Simulation summary

According to DFT-r2SCAN, TbCu2Al3 (space group P6/mmm) has a width of the hyperbolic energy window of 0.00 eV, a chroma in the L*a*b* color space of 2, a CIELAB L* of 81, an a* of 1, a colour coordinate b* of -2 and a smallest principal plasma frequency ħω_p of 4.18 eV.

According to DFT-r2SCAN, L12 VPt3 has an average volume per atom of 14.8 Å^3/atom. Measurements on it find a volume of 14.59 Å³/atom (diffraction).